Relaxed structures from a DFT study of Pb on Ce's site in CeO2 (Fm-3m)

They can include metastable forms and reference structures, such as a clean host or a free molecule. Learned potentials proposed many of the starting structures, and made any amorphous part.

A periodic cell (Ce38O78Pb, charge -1, atomic moments summing to 0.9 μB), relaxed in r2SCAN:
117
Lattice="-8.1565 5.4377 8.1565 -8.1565 -8.1565 5.4377 8.1565 5.4377 8.1565" pbc="T T T"
O -1.397 -1.397 1.394
Ce -2.716 0 2.715
O -4.078 -4.077 4.077
O -4.08 -1.36 4.08
O -1.359 -1.358 4.087
O -4.078 1.361 4.078
O -1.359 1.359 4.09
O 1.359 1.358 4.09
Pb -8.156 -8.155 5.438
Ce -5.44 -5.44 5.438
Ce -2.718 -2.718 5.434
Ce -5.437 0.004 5.438
Ce 0.001 -0.001 5.438
Ce -2.72 2.719 5.438
Ce 2.72 2.719 5.437
O -6.759 -6.758 6.836
O -6.796 -4.068 6.797
O -4.076 -4.076 6.798
O -6.796 -1.359 6.797
O -4.078 -1.359 6.797
O -1.361 -1.358 6.797
O -6.796 1.35 6.797
O -4.077 1.359 6.797
O -1.359 1.36 6.802
O 1.359 1.36 6.804
O -6.761 4.043 6.761
O -4.066 4.078 6.798
O -1.355 4.077 6.799
O 1.356 4.076 6.799
O 4.068 4.079 6.798
Ce -8.156 -5.44 8.153
Ce -5.438 -2.722 8.157
Ce -8.156 0.001 8.155
Ce -2.718 0.001 8.16
Ce -5.441 2.723 8.156
Ce 0 2.718 8.161
Ce -2.719 5.439 8.156
Ce 2.719 5.438 8.157
O -9.517 -4.08 9.517
O -6.796 -4.08 9.518
O -4.077 -4.078 9.515
O -9.516 -1.365 9.516
O -6.796 -1.364 9.515
O -4.08 -1.358 9.515
O -1.359 -1.359 9.506
O -9.515 1.347 9.514
O -6.798 1.35 9.515
O -4.078 1.36 9.517
O -1.361 1.361 9.518
O 1.361 1.361 9.518
O -6.763 4.045 9.549
O -4.067 4.08 9.517
O -1.356 4.08 9.518
O 1.355 4.08 9.519
O 4.067 4.079 9.515
Ce -8.156 -2.722 10.874
Ce -2.715 -2.718 10.879
Ce -10.876 0 10.875
Ce -5.437 0.001 10.875
Ce 0 -0.004 10.879
Ce -8.157 2.724 10.871
Ce -2.719 2.719 10.876
Ce 2.72 2.719 10.876
Ce -5.441 5.439 10.872
Ce 0 5.442 10.877
O -12.224 -1.359 12.235
O -9.512 -1.36 12.232
O -6.801 -1.361 12.233
O -4.09 -1.36 12.234
O -1.396 -1.322 12.2
O -9.518 1.359 12.233
O -6.795 1.359 12.232
O -4.079 1.361 12.234
O -1.358 1.372 12.236
O 1.359 1.371 12.236
O -6.797 4.079 12.243
O -4.076 4.078 12.235
O -1.359 4.085 12.235
O 1.36 4.085 12.235
O -4.078 6.799 12.235
O -1.36 6.8 12.233
O 1.361 6.8 12.233
Ce -8.156 0.002 13.59
Ce -2.716 -0.003 13.593
Ce -5.438 2.72 13.591
Ce 0 2.719 13.595
Ce -2.718 5.442 13.594
Ce 0.001 8.16 13.598
O -9.516 1.36 14.947
O -6.797 1.36 14.948
O -1.392 9.483 14.919
O -12.222 -1.359 14.952
O -9.511 -1.356 14.952
O -6.8 -1.357 14.952
O -4.088 -1.358 14.953
O -1.392 -1.325 14.988
O -4.08 1.361 14.954
O -1.361 1.369 14.954
O -6.795 4.079 14.953
O -4.078 4.079 14.953
O -1.36 4.079 14.953
O -4.08 6.797 14.953
O -1.36 6.789 14.954
Ce -10.875 0.001 16.314
Ce -5.437 0.001 16.313
Ce -8.156 2.721 16.313
Ce -2.718 2.716 16.313
Ce -5.438 5.438 16.316
Ce -2.716 8.16 16.314
O -9.515 1.361 17.662
O -6.797 1.361 17.659
O -4.078 1.359 17.672
O -6.797 4.079 17.664
O -4.076 4.079 17.671
O -4.078 6.797 17.674
Ce -5.44 2.718 19.036
O -6.762 4.114 20.358

A periodic cell (Ce38O78Pb, charge +1, atomic moments summing to 0.9 μB), relaxed in r2SCAN with forces of up to 0.13 eV/Å left:
117
Lattice="-8.1565 5.4377 8.1565 -8.1565 -8.1565 5.4377 8.1565 5.4377 8.1565" pbc="T T T"
O -1.35 -1.357 1.353
Ce -2.719 -0.01 2.721
O -4.08 -4.078 4.08
O -4.078 -1.361 4.079
O -1.36 -1.363 4.074
O -4.08 1.356 4.077
O -1.362 1.362 4.06
O 1.363 1.361 4.073
Ce -5.437 -5.433 5.439
Ce -2.72 -2.723 5.442
Ce -5.438 -0.005 5.435
Ce 0 0.002 5.437
Ce -2.717 2.718 5.434
Ce 2.719 2.718 5.441
O -6.804 -6.797 6.796
O -6.797 -4.078 6.797
O -4.077 -4.077 6.8
O -6.802 -1.359 6.797
O -4.08 -1.36 6.796
O -1.357 -1.36 6.795
O -6.797 1.359 6.794
O -4.076 1.358 6.793
O -1.358 1.358 6.785
O 1.357 1.358 6.792
O -6.814 4.081 6.803
O -4.091 4.076 6.791
O -1.365 4.081 6.798
O 1.367 4.081 6.798
O 4.101 4.075 6.794
Ce 0 2.722 8.15
Ce -8.15 -5.43 8.164
Ce -5.438 -2.715 8.156
Ce -8.158 -0.001 8.158
Ce -2.719 0.002 8.151
Ce -5.438 2.715 8.152
Ce -2.722 5.437 8.156
O -9.514 -4.075 9.517
O -6.795 -4.072 9.519
O -4.08 -4.077 9.515
O -9.515 -1.356 9.516
O -4.079 -1.359 9.514
O -1.36 -1.359 9.515
O -6.799 -1.35 9.516
O -9.518 1.361 9.521
O -6.796 1.377 9.521
O -4.081 1.359 9.511
O -1.363 1.364 9.507
O 1.358 1.363 9.508
O -6.836 4.117 9.481
O -4.095 4.076 9.517
O -1.366 4.079 9.512
O 1.359 4.079 9.513
O 4.08 4.075 9.517
Ce -8.158 -2.716 10.877
Ce -2.721 -2.71 10.871
Ce -10.879 -0.002 10.877
Ce -5.438 0.001 10.877
Ce -0.009 0.005 10.87
Ce -8.162 2.713 10.881
Ce -2.722 2.72 10.871
Ce 2.718 2.717 10.873
Ce -5.436 5.439 10.88
Ce 0 5.434 10.871
O -12.252 -1.358 12.232
O -9.524 -1.362 12.236
O -6.8 -1.361 12.236
O -4.077 -1.357 12.232
O -1.355 -1.364 12.236
O 1.36 1.343 12.228
O -9.519 1.354 12.243
O -6.797 1.354 12.242
O -4.079 1.363 12.233
O -1.362 1.357 12.229
O -6.796 4.076 12.222
O -4.079 4.081 12.234
O -1.359 4.074 12.233
O 1.357 4.068 12.232
O -4.075 6.8 12.237
O -1.359 6.792 12.23
O 1.361 6.79 12.23
Ce -5.434 -2.719 13.592
Ce -8.157 -0.004 13.6
Ce -2.719 0.003 13.585
Ce -5.439 2.718 13.596
Ce 0 2.72 13.591
Ce -2.72 5.435 13.594
Ce 0.005 8.147 13.584
O -1.308 -1.395 14.915
O -12.245 -1.359 14.956
O -9.518 -1.363 14.952
O -6.786 -1.363 14.95
O -4.052 -1.358 14.957
O -1.361 1.347 14.955
O -9.513 1.36 14.963
O -6.799 1.36 14.959
O -4.081 1.36 14.951
O -6.8 4.078 14.954
O -4.077 4.078 14.953
O -1.357 4.077 14.952
O -4.08 6.796 14.955
O -1.361 6.808 14.952
O -1.319 9.545 14.982
Ce -10.874 0 16.312
Ce -5.436 -0.001 16.311
Ce -8.155 2.716 16.313
Ce -2.72 2.72 16.313
Ce -5.438 5.438 16.31
Ce -2.719 8.152 16.322
Pb -0.004 10.871 16.31
O -9.519 1.356 17.687
O -6.794 1.355 17.677
O -4.075 1.356 17.669
O -6.797 4.081 17.689
O -4.08 4.074 17.671
O -4.08 6.793 17.674
Ce -5.438 2.715 19.027
O -6.84 4.041 20.43

A periodic cell (Ce38O78Pb, charge +3, atomic moments summing to 0.9 μB), relaxed in r2SCAN:
117
Lattice="-8.1565 5.4377 8.1565 -8.1565 -8.1565 5.4377 8.1565 5.4377 8.1565" pbc="T T T"
O -1.471 -1.479 1.392
Ce -2.739 -0.004 2.747
O 1.363 1.363 3.828
O -3.986 -3.995 4.061
O -4.06 -1.326 4.076
O -1.323 -1.332 4.077
O -4.085 1.36 4.081
O -1.375 1.387 4.095
Ce -5.194 -5.199 5.428
Ce -2.641 -2.652 5.449
Ce -5.435 0.002 5.435
Ce 0.01 0.007 5.428
Ce 2.716 2.723 5.41
Ce -2.725 2.706 5.454
O -6.89 -6.898 5.603
O 1.351 1.355 6.689
O -9.341 -6.894 6.811
O -6.739 -4.187 6.81
O -3.984 -3.988 6.812
O -6.792 -1.392 6.793
O -4.07 -1.319 6.797
O -1.334 -1.342 6.79
O -6.8 1.396 6.797
O -4.097 1.391 6.808
O -1.364 1.362 6.794
O -4.127 4.09 6.795
O -1.395 4.095 6.798
O 1.339 4.073 6.792
O 4.03 4.054 6.772
Ce -2.742 0.015 8.141
Ce -0.016 2.738 8.123
Ce 2.719 5.422 8.139
Ce -8.226 -5.37 8.213
Ce -5.438 -2.689 8.179
Ce -8.161 -0.006 8.156
Ce -5.465 2.741 8.162
O -9.521 -4.075 9.512
O -6.818 -4.051 9.529
O -4.086 -4.092 9.503
O -9.511 -1.373 9.51
O -4.09 -1.365 9.514
O -6.794 -1.321 9.515
O -1.379 -1.339 9.506
O -9.525 1.311 9.521
O -6.799 1.434 9.523
O -4.093 1.372 9.513
O -1.376 1.367 9.513
O 1.318 1.352 9.452
O -4.109 4.083 9.521
O -1.388 4.085 9.504
O 1.333 4.073 9.504
O 4.03 4.056 9.508
O -6.885 4.247 9.55
Ce -0.068 0.045 10.803
Ce 2.702 2.745 10.846
Ce -8.153 -2.701 10.892
Ce -2.739 -2.731 10.852
Ce -10.839 -0.016 10.854
Ce -5.423 0.012 10.883
Ce -8.144 2.693 10.912
Ce -2.72 2.707 10.871
Ce -5.364 5.363 10.942
Ce -0.005 5.42 10.867
O -1.228 -1.471 12.238
O -9.504 -1.352 12.241
O -6.769 -1.362 12.234
O -4.014 -1.369 12.227
O -12.218 -1.32 12.225
O -6.77 1.348 12.246
O -4.048 1.337 12.244
O -1.343 1.306 12.218
O -9.467 1.374 12.246
O 1.403 1.359 12.201
O -1.342 4.038 12.233
O -4.058 4.053 12.232
O 1.365 4.066 12.229
O -1.352 6.782 12.231
O 1.355 6.777 12.229
O -6.756 4.061 12.288
O -4.061 6.765 12.259
Ce -10.884 -2.705 13.593
Ce -8.143 0.001 13.608
Ce -2.687 -0.035 13.586
Ce -5.419 2.684 13.625
Ce 0.022 2.703 13.58
Ce -2.699 5.406 13.606
Ce -0.003 8.118 13.569
O -6.785 -1.373 14.948
O -4.007 -1.378 14.949
O -4.054 1.327 14.95
O -1.346 1.32 14.947
O -1.34 4.035 14.944
O -1.472 9.394 14.928
O -9.561 -1.357 14.955
O -12.352 -1.303 14.98
O -9.472 1.368 14.975
O -6.778 1.351 14.968
O -6.797 4.069 15.029
O -4.073 4.059 14.953
O -1.372 6.738 14.951
O -4.109 6.763 14.959
O 1.256 9.632 14.973
Ce -10.855 -0.006 16.337
Ce -5.429 -0.025 16.299
Ce -8.153 2.704 16.331
Ce -2.72 2.718 16.297
Ce -5.452 5.413 16.316
Ce -2.809 8.061 16.305
Pb -0.306 10.559 16.32
O -6.77 1.331 17.676
O -4.074 1.346 17.675
O -9.513 1.353 17.683
O -4.078 4.038 17.655
O -4.116 6.753 17.675
O -6.801 4.067 17.835
Ce -5.384 2.648 18.974
O -6.664 4.202 20.611

A periodic cell (Ce19O40Pb, charge +3, atomic moments summing to 0.9 μB), relaxed in r2SCAN with forces of up to 0.32 eV/Å left:
60
Lattice="-2.7188 5.4377 8.1565 8.1565 5.4377 2.7188 -8.1565 5.4377 -2.7188" pbc="T T T"
O -6.79 6.783 -1.363
O -4.087 6.788 -1.358
O -4.154 4.079 -1.347
Ce -2.729 2.749 -0.02
Ce -5.46 5.445 0.006
Ce -2.762 8.082 -0.025
O 1.368 4.045 1.248
O 1.456 6.714 1.327
O -6.786 6.798 1.349
O -1.301 6.797 1.328
O 1.188 9.493 1.299
O -3.996 9.579 1.329
O -1.364 4.044 1.352
O -4.1 4.154 1.421
O -4.066 6.835 1.353
O -1.424 9.462 2.151
Ce 0.009 2.719 2.692
Ce -2.701 5.448 2.733
Ce 2.78 5.372 2.675
Ce 0.23 7.906 2.713
Ce -5.403 8.2 2.701
Ce -2.932 11.149 2.726
O -1.371 9.504 3.513
O 1.407 4.037 4.017
O 6.798 6.663 4.014
O -9.459 9.534 4.033
O -1.334 4.085 4.055
O 1.442 6.716 4.09
O -4.069 6.847 4.055
O -1.312 6.827 4.095
O 4.045 6.923 4.061
O 1.308 9.49 4.082
O -6.753 9.554 4.063
O -4.041 9.606 4.085
O -1.394 12.24 4.089
O -4.157 12.364 4.098
Ce 0.022 5.423 5.428
Ce -2.79 8.123 5.446
Ce -5.463 10.906 5.443
Ce 2.685 8.26 5.477
Ce 0.075 10.991 5.471
Ce -2.684 13.653 5.485
O -1.365 9.542 6.538
O -4.075 6.851 6.747
O -1.399 6.802 6.817
O 1.316 6.852 6.789
O -4.117 9.537 6.802
O 1.361 9.601 6.798
O -4.079 12.261 6.774
O -1.345 12.267 6.801
O 1.379 12.293 6.787
O 4.1 9.591 6.948
O -4.002 15.019 7.198
Pb -2.621 5.536 8.129
Ce 0.009 8.168 8.112
Ce -2.724 10.857 8.1
Ce 0.016 13.624 8.122
Ce 2.73 10.923 8.197
O 1.403 9.479 9.49
O 1.397 12.23 9.51

A periodic cell (Ce38O78Pb, charge +3, atomic moments summing to 0.9 μB), relaxed in r2SCAN with forces of up to 0.12 eV/Å left:
117
Lattice="-8.1565 5.4377 8.1565 -8.1565 -8.1565 5.4377 8.1565 5.4377 8.1565" pbc="T T T"
O -1.43 -1.426 2.159
Ce -2.971 0.251 2.72
O -1.382 -1.376 3.519
O -4.063 -4.057 4.095
O -4.044 -1.302 4.107
O -1.412 1.329 4.074
O 1.346 1.345 4.071
O -4.174 1.457 4.096
Ce -5.44 -5.437 5.442
Ce 2.728 2.733 5.432
Ce -2.801 -2.79 5.509
Ce -5.47 -0.003 5.46
Ce 0.074 0.08 5.49
Ce -2.712 2.759 5.458
O -1.365 -1.348 6.535
O -6.822 -6.821 6.789
O -6.811 -4.103 6.803
O -4.097 -4.093 6.804
O -6.811 -1.368 6.802
O -4.095 -1.385 6.823
O -6.804 1.354 6.81
O -4.073 1.357 6.784
O -1.331 1.381 6.801
O 1.364 1.371 6.789
O 4.108 4.048 6.777
O -6.757 4.078 6.751
O -4.057 4.083 6.8
O -1.355 4.101 6.806
O 1.372 4.074 6.801
Ce -8.163 -0.037 8.142
Ce -2.72 0.017 8.126
Ce -5.42 2.72 8.121
Ce -8.168 -5.449 8.155
Ce -5.458 -2.736 8.177
Ce 0.001 2.743 8.176
O -1.358 -1.352 9.395
O -9.517 -4.088 9.518
O -6.811 -4.106 9.516
O -4.083 -4.079 9.516
O -6.79 -1.394 9.518
O -4.053 -1.374 9.531
O -9.513 -1.342 9.523
O -6.7 1.28 9.505
O -4.036 1.348 9.49
O -9.46 1.397 9.514
O -1.348 1.37 9.507
O 1.38 1.387 9.513
O -6.971 4.052 9.456
O -4.159 4.072 9.519
O -1.386 4.091 9.52
O 1.368 4.097 9.527
O 4.117 4.137 9.501
Ce 0.002 0.028 10.842
Ce -8.155 -2.717 10.88
Ce -2.71 -2.707 10.892
Ce -5.361 -0.07 10.867
Ce -10.86 0.003 10.89
Ce -7.912 2.469 10.887
Ce -2.722 2.718 10.864
Ce 2.717 2.739 10.885
Ce -5.454 5.428 10.875
Ce -0.014 5.447 10.893
O -1.35 -1.326 12.139
O -6.79 -1.397 12.245
O -4.056 -1.388 12.241
O -12.238 -1.336 12.24
O -9.522 -1.333 12.247
O -4.034 1.344 12.22
O -1.341 1.373 12.226
O 1.381 1.361 12.227
O -6.837 4.028 12.244
O -4.096 4.074 12.233
O -1.359 4.078 12.24
O 1.375 4.078 12.243
O -4.099 6.784 12.247
O -1.376 6.798 12.242
O -6.702 1.264 12.259
O -9.467 1.404 12.291
O 1.317 6.813 12.26
Pb -16.219 -2.631 13.535
Ce -2.703 0.021 13.546
Ce -10.889 -2.702 13.609
Ce -5.468 -2.722 13.577
Ce -8.171 -0.03 13.631
Ce -5.405 2.729 13.619
Ce 0.001 2.704 13.586
Ce -2.719 5.425 13.586
Ce 0.018 8.15 13.629
O -1.382 -1.532 14.868
O -4.16 -1.253 14.937
O -6.836 1.4 14.95
O -4.092 1.404 14.944
O -1.385 6.804 14.946
O -12.263 -1.366 14.977
O -9.544 -1.354 14.968
O -6.838 -1.338 14.968
O -1.369 1.283 14.954
O -9.557 1.363 15.044
O -6.797 4.116 14.976
O -4.077 4.091 14.961
O -1.357 4.052 14.956
O -4.079 6.797 14.976
O -1.301 9.564 15.357
Ce -5.515 0.083 16.318
Ce -8.166 2.739 16.306
Ce -2.723 2.718 16.315
Ce -5.435 5.437 16.335
Ce -2.78 8.094 16.292
Ce -10.889 -0.019 16.36
O -6.824 1.386 17.651
O -4.084 1.404 17.671
O -6.792 4.093 17.684
O -4.061 4.11 17.681
O -4.058 6.822 17.694
O -9.52 1.36 17.835
Ce -5.422 2.731 19.02
O -6.807 4.074 20.407

A periodic cell (Ce19O40Pb, charge +4), relaxed in HSE06 with forces of up to 0.11 eV/Å left:
60
Lattice="-2.7188 5.4377 8.1565 8.1565 5.4377 2.7188 -8.1565 5.4377 -2.7188" pbc="T T T"
O -4.095 4.097 -1.336
O -4.267 6.852 -1.33
Ce -2.647 2.716 -0.025
Ce 0.006 5.455 0.013
Ce -2.811 8.053 0.044
Pb -0.254 10.438 0.016
Ce -5.38 5.315 0.083
O 1.251 1.35 0.544
O -6.821 6.789 1.115
O -4.067 4.035 1.366
O -1.362 4.02 1.358
O 1.399 4.091 1.379
O -4.075 6.731 1.399
O 1.427 6.835 1.352
O -1.489 9.374 1.393
O -4.14 9.476 1.361
O 1.263 9.59 1.391
O -1.321 6.72 1.474
Ce 2.762 5.476 2.729
Ce -5.454 8.162 2.694
Ce -2.76 10.841 2.738
Ce -0.05 2.811 2.77
Ce -2.704 5.423 2.755
Ce 0.021 8.116 2.785
O 7.134 6.678 4.004
O -1.372 9.55 4.049
O -1.424 12.264 4.039
O -1.332 4.077 4.076
O 1.337 4.085 4.109
O 1.442 6.772 4.07
O 4.233 6.77 4.073
O -4.085 6.859 4.094
O -6.816 9.549 4.099
O 1.368 9.479 4.114
O -9.593 9.622 4.11
O -4.089 9.556 4.071
O -4.173 12.253 4.099
O -1.318 6.826 4.316
Ce 0.072 5.381 5.404
Ce 2.749 8.153 5.434
Ce -2.766 8.283 5.363
Ce -0.023 10.937 5.375
Ce -2.763 13.561 5.422
Ce -5.512 10.899 5.461
O 1.322 12.296 6.679
O -3.773 6.702 6.82
O 1.197 6.87 6.792
O -4.092 9.472 6.778
O 4.126 9.547 6.796
O -1.309 9.562 6.759
O 1.46 9.638 6.792
O -1.406 12.285 6.78
O -4.175 12.16 6.855
O -1.429 6.85 7.436
Ce 0.212 8.497 8.147
Ce 2.796 10.95 8.11
Ce 0.005 13.605 8.143
O 3.985 9.391 9.485
O 1.407 9.624 9.529
O 1.51 12.299 9.454

A periodic cell (Ce19O40Pb, charge +4), relaxed in HSE06 with forces of up to 0.44 eV/Å left:
60
Lattice="-2.7188 5.4377 8.1565 8.1565 5.4377 2.7188 -8.1565 5.4377 -2.7188" pbc="T T T"
O -4.102 4.103 -1.33
O -4.235 6.854 -1.283
Ce -2.73 2.753 -0.006
Ce -0.002 5.448 0.013
Pb -0.213 10.427 0.028
Ce -5.383 5.334 0.104
Ce -2.797 8.055 0.064
O -6.814 6.801 1.101
O 1.395 6.806 1.346
O -1.37 4.045 1.385
O 1.394 4.007 1.392
O -4.078 4.06 1.376
O 4.127 4.175 1.384
O -1.465 9.394 1.41
O -4.138 9.489 1.371
O 1.278 9.606 1.418
O -1.341 6.736 1.464
O -4.079 6.751 1.473
Ce 2.747 5.468 2.727
Ce -5.451 8.163 2.721
Ce -2.785 10.843 2.729
Ce -0.047 2.845 2.777
Ce -2.702 5.442 2.79
Ce 0.011 8.11 2.796
O 6.999 6.698 3.908
O -1.39 12.263 3.971
O -1.321 4.089 4.101
O 1.336 4.087 4.114
O 1.411 6.769 4.076
O 4.16 6.788 4.081
O -6.816 9.543 4.097
O -4.092 9.546 4.075
O -1.395 9.543 4.08
O 1.358 9.484 4.137
O -9.569 9.616 4.112
O -4.099 12.235 4.107
O -4.076 6.856 4.228
O -1.321 6.831 4.263
Ce 0.082 5.389 5.417
Ce -2.751 8.306 5.39
Ce -0.021 10.929 5.378
Ce -2.747 13.56 5.42
Ce 2.75 8.15 5.46
Ce -5.488 10.908 5.466
O 1.331 12.286 6.679
O 1.362 6.859 6.811
O -4.088 9.47 6.781
O 4.12 9.539 6.809
O -1.322 9.59 6.779
O 1.443 9.623 6.818
O -1.393 12.295 6.755
O -4.16 12.158 6.859
O -1.249 6.925 7.03
O -3.933 6.697 7.058
Ce 0.001 13.604 8.142
Ce 0.219 8.431 8.157
Ce 2.754 10.922 8.151
O -1.421 6.68 8.297
O 4.009 9.387 9.498
O 1.431 12.298 9.453

A periodic cell (Ce19O40Pb, charge +3, net moment 1 μB), relaxed in HSE06 with forces of up to 0.25 eV/Å left:
60
Lattice="-2.7188 5.4377 8.1565 8.1565 5.4377 2.7188 -8.1565 5.4377 -2.7188" pbc="T T T"
O -4.094 4.091 -1.332
O -4.24 6.855 -1.303
Ce -2.664 2.685 -0.015
Ce 0.013 5.435 0.021
Pb -0.288 10.539 0.041
Ce -5.376 5.309 0.093
Ce -2.792 8.05 0.063
O -6.817 6.78 1.1
O -4.06 4.039 1.381
O -1.356 4.016 1.371
O 1.403 4.006 1.393
O 4.135 4.178 1.387
O -4.076 6.727 1.417
O 1.393 6.82 1.374
O -1.463 9.376 1.408
O -4.137 9.475 1.371
O 1.267 9.637 1.408
O -1.337 6.72 1.46
Ce 2.745 5.464 2.731
Ce -5.458 8.161 2.693
Ce -2.736 10.875 2.74
Ce -0.08 2.77 2.768
Ce -2.696 5.426 2.766
Ce 0.014 8.12 2.791
O -1.324 4.069 4.092
O 1.33 4.08 4.111
O 6.979 6.668 4.091
O 1.413 6.762 4.084
O 4.166 6.773 4.072
O -4.077 6.865 4.09
O -6.832 9.545 4.096
O -4.112 9.55 4.085
O -1.383 9.542 4.067
O 1.368 9.47 4.135
O -9.597 9.661 4.116
O -4.088 12.247 4.109
O -1.39 12.258 4.106
O -1.329 6.818 4.268
Ce 0.074 5.382 5.412
Ce -2.796 8.264 5.375
Ce -0.025 10.92 5.409
Ce 2.762 8.139 5.46
Ce -5.489 10.904 5.464
Ce -2.746 13.579 5.465
O 1.331 12.293 6.69
O -3.943 6.715 6.81
O 1.371 6.863 6.812
O -4.079 9.47 6.792
O 4.13 9.55 6.824
O -1.315 9.599 6.787
O 1.448 9.62 6.81
O -1.395 12.315 6.822
O -4.157 12.16 6.855
O -1.232 6.962 7.028
Ce 2.788 10.966 8.139
Ce 0.236 8.448 8.166
Ce -0.021 13.628 8.16
O -1.462 6.726 8.282
O 4.002 9.403 9.53
O 1.43 12.295 9.467

A periodic cell (Ce19O40Pb, charge +2), relaxed in HSE06 with forces of up to 0.15 eV/Å left:
60
Lattice="-2.7188 5.4377 8.1565 8.1565 5.4377 2.7188 -8.1565 5.4377 -2.7188" pbc="T T T"
O -4.075 4.074 -1.326
O -4.226 6.83 -1.288
Ce -2.669 2.678 -0.003
Ce 0.005 5.44 0.026
Pb -0.237 10.609 0.047
Ce -5.365 5.31 0.092
Ce -2.786 8.082 0.052
O -6.806 6.783 1.086
O -4.061 4.042 1.386
O -1.364 4.042 1.383
O 1.39 4.001 1.408
O -4.072 6.747 1.429
O -1.348 6.747 1.427
O 1.381 6.804 1.386
O -1.43 9.421 1.4
O -4.117 9.48 1.372
O 1.296 9.615 1.423
Ce 2.736 5.437 2.737
Ce -5.443 8.169 2.71
Ce -0.081 2.79 2.786
Ce -2.705 5.45 2.772
Ce 0.008 8.129 2.79
Ce -2.722 10.878 2.757
O -1.337 4.083 4.098
O 1.344 4.079 4.134
O 6.945 6.706 4.137
O -4.084 6.848 4.116
O 1.407 6.768 4.098
O 4.157 6.771 4.075
O -6.825 9.538 4.111
O -4.104 9.541 4.092
O -1.374 9.538 4.087
O 1.375 9.474 4.136
O -9.573 9.611 4.115
O -4.056 12.247 4.101
O -1.371 12.26 4.135
O -1.336 6.815 4.176
Ce -2.773 8.22 5.43
Ce -0.017 10.913 5.413
Ce 0.053 5.407 5.458
Ce 2.763 8.138 5.465
Ce -5.463 10.893 5.456
Ce -2.735 13.592 5.469
O 1.333 12.28 6.69
O -4.015 6.739 6.828
O 1.429 6.838 6.833
O -1.246 6.951 6.779
O -4.073 9.48 6.807
O 4.108 9.544 6.835
O -1.33 9.64 6.806
O 1.412 9.587 6.804
O -4.155 12.188 6.839
O -1.395 12.318 6.841
Ce 0.169 8.358 8.126
O -1.475 6.728 8.16
Ce 2.755 10.938 8.152
Ce -0.021 13.632 8.161
O 1.392 9.571 9.522
O 1.394 12.268 9.476
O 4.031 9.447 9.553

A periodic cell (Ce19O40Pb, charge +1, net moment 1 μB), relaxed in HSE06 with forces of up to 0.14 eV/Å left:
60
Lattice="-2.7188 5.4377 8.1565 8.1565 5.4377 2.7188 -8.1565 5.4377 -2.7188" pbc="T T T"
O -4.116 4.072 -1.332
O -6.67 6.923 -1.257
Ce -2.733 2.777 0.038
Ce -5.424 5.479 0.009
Ce -2.708 8.148 0.02
Pb -0.062 10.758 0.118
O -4.07 6.83 1.342
O 1.295 9.614 1.293
O -1.359 4.023 1.351
O -4.069 4.117 1.397
O 1.377 4.163 1.362
O -1.336 6.745 1.399
O -6.806 6.773 1.399
O 1.406 6.876 1.364
O -1.403 9.437 1.415
O -4.089 9.555 1.35
Ce 0.033 2.719 2.708
Ce -2.708 5.436 2.734
Ce 2.753 5.469 2.718
Ce -5.426 8.161 2.715
Ce -2.732 10.878 2.722
Ce 0.011 8.134 2.752
O -1.354 4.106 4.043
O 6.886 6.712 3.998
O -4.064 6.79 4.041
O -9.39 9.389 3.991
O 1.374 9.482 4.046
O -1.397 12.268 4.037
O 1.353 4.059 4.083
O -1.309 6.834 4.149
O 1.418 6.765 4.076
O 4.134 6.848 4.096
O -6.728 9.527 4.086
O -4.042 9.516 4.065
O -1.342 9.555 4.079
O -4.176 12.227 4.086
Ce 0.015 5.362 5.411
Ce -2.716 8.231 5.381
Ce 2.705 8.169 5.439
Ce 0.012 10.861 5.435
Ce -2.685 13.595 5.442
Ce -5.453 10.899 5.451
O -4.078 6.919 6.72
O 1.151 6.811 6.796
O -1.331 9.429 6.793
O 1.392 9.537 6.786
O 4.089 9.501 6.842
O -4.091 9.605 6.79
O -1.345 12.147 6.782
O -6.733 12.227 6.797
O 1.372 12.242 6.808
O -4.044 12.324 6.82
O -1.809 6.662 6.921
Ce 2.729 10.863 8.119
Ce 0.038 13.585 8.129
Ce 0.004 8.188 8.222
Ce -2.705 10.889 8.154
O 1.392 9.497 9.494
O 1.441 12.226 9.527
O 4.159 9.632 9.584

A periodic cell (Ce19O40Pb), relaxed in HSE06:
60
Lattice="-2.7188 5.4377 8.1565 8.1565 5.4377 2.7188 -8.1565 5.4377 -2.7188" pbc="T T T"
O -4.085 4.078 -1.357
O -6.817 6.778 -1.382
O -4.088 6.799 -1.357
Pb 0.002 0.001 0.001
Ce -2.712 2.714 0.005
Ce -5.437 5.437 -0.004
Ce 0.001 5.439 0.001
Ce -2.714 8.162 0.001
O -6.793 6.8 1.345
O -1.338 9.537 1.338
O -4.075 4.077 1.368
O -1.358 4.081 1.367
O 1.367 4.073 1.359
O -4.074 6.796 1.37
O -1.358 6.804 1.365
O 1.367 6.798 1.361
O -4.064 9.515 1.362
O 1.349 9.522 1.351
Ce 0.002 2.715 2.715
Ce -2.719 5.439 2.724
Ce 2.724 5.438 2.722
Ce -5.437 8.158 2.718
Ce 0.003 8.163 2.716
Ce -2.714 10.878 2.721
O -1.356 4.077 4.092
O 1.37 4.081 4.076
O -4.081 6.801 4.092
O -1.359 6.798 4.086
O 1.369 6.8 4.076
O 4.089 6.798 4.082
O 6.81 6.791 4.069
O -9.537 9.539 4.102
O -6.81 9.513 4.075
O -4.088 9.518 4.08
O -1.36 9.516 4.068
O 1.364 9.516 4.071
O -4.085 12.237 4.083
O -1.359 12.237 4.072
Ce -0.003 5.442 5.439
Ce -2.719 8.153 5.442
Ce 2.72 8.157 5.439
Ce -5.441 10.874 5.436
Ce 0.003 10.878 5.434
Ce -2.722 13.6 5.444
O -4.055 6.775 6.821
O -1.369 6.795 6.805
O 1.352 6.798 6.796
O -4.082 9.509 6.799
O -1.359 9.52 6.791
O 1.357 9.515 6.789
O 4.077 9.516 6.807
O -4.085 12.232 6.799
O -1.359 12.243 6.793
O 1.358 12.235 6.787
Ce -0.003 8.151 8.153
Ce 2.72 10.872 8.162
Ce -0.003 13.6 8.157
O 1.367 9.516 9.517
O 4.088 9.52 9.527
O 1.373 12.238 9.514
